1. Hg15MnS16 [I-43m]: DFT (r2SCAN) cell length a 11.81 Å
2. B2Fe5Si [I4/mcm], Al on the B site, on 1 of 8 sublattice sites: DFT (r2SCAN) cell length a 5.649 Å, unit-cell edge length c 10.20 Å, doped-site bond distance d_avg, averaged over the 9 nearest neighbours 2.324 Å, relative variation of the volume per atom 3.227 %
3. F5O2Pb2V [P-1], Ag on the Pb site (site 1 of 2), on 1 of 8 sublattice sites: hybrid DFT (HSE06) cell length a 5.860 Å, cell length b 7.221 Å, unit-cell edge length c 8.124 Å, doped-site bond distance d_avg, averaged over the 8 nearest neighbours 2.532 Å, relative variation of the volume per atom -1.358 %
4. PtPS [P213], Br substituting for S, 1 in 16: DFT (r2SCAN) cell length a 5.865 Å, average nearest-neighbor distance at the doped site 2.318 Å, relative variation of the volume per atom 1.201 %
5. Ag4ScY [P-1]: DFT (PBEsol) cell length a 3.608 Å, cell length b 5.132 Å, unit-cell edge length c 7.173 Å, D_calc 8.118 g/cm³, mean nearest-neighbor separation 2.891 Å, mean bond length at the Ag site for 10-fold coordination 2.954 Å
6. HgTe [F-43m]: DFT (r2SCAN) cell length a 6.573 Å [experiment: a = 6.46 Å (coloradoite, cubic)]
7. TmH3 [P63/mmc], Eu substituting for Tm, 1 in 6: DFT (PBEsol) cell length a 3.592 Å, unit-cell edge length c 6.460 Å, doped-site bond distance d_avg, averaged over the 11 nearest neighbours 2.269 Å, relative variation of the volume per atom 2.632 %
8. HfRh6Al5 [C2/m]: DFT (r2SCAN) cell length a 4.246 Å, cell length b 12.73 Å, unit-cell edge length c 6.190 Å
9. CaAg2Ge2 [I4/mmm]: DFT (r2SCAN) cell length a 4.316 Å, unit-cell edge length c 10.93 Å, D_calc 6.542 g/cm³, mean nearest-neighbor separation 2.673 Å, minimum distance between any two atoms 2.395 Å [experiment: a = 4.33, c = 10.93 Å (diffraction)]
10. Cl6TiV [C2/m], Zr on the vanadium site, on 1 of 4 sublattice sites: r2SCAN+D3(BJ) cell length a 6.178 Å, cell length b 10.71 Å, unit-cell edge length c 5.903 Å, doped-site bond distance d_avg, averaged over the 6 nearest neighbours 2.484 Å, relative variation of the volume per atom 1.708 %
11. As4Ga5InP2 [Pmm2]: DFT (r2SCAN) cell length a 4.000 Å, cell length b 4.001 Å, unit-cell edge length c 17.07 Å
12. AuGaHf4N2 [P-6m2]: DFT (r2SCAN) cell length a 3.232 Å, unit-cell edge length c 13.82 Å